How well do first-principles methods describe Sr2BN2Br (R-3m)?

Lattice constant a: calculated: r²SCAN 4.126 Å; GGA-PBEsol 4.085 Å | measured: 4.117 Å (powder X-ray diffraction)
Lattice constant c: calculated: r²SCAN 26.63 Å; GGA-PBEsol 26.44 Å | measured: 26.461 Å (powder X-ray diffraction)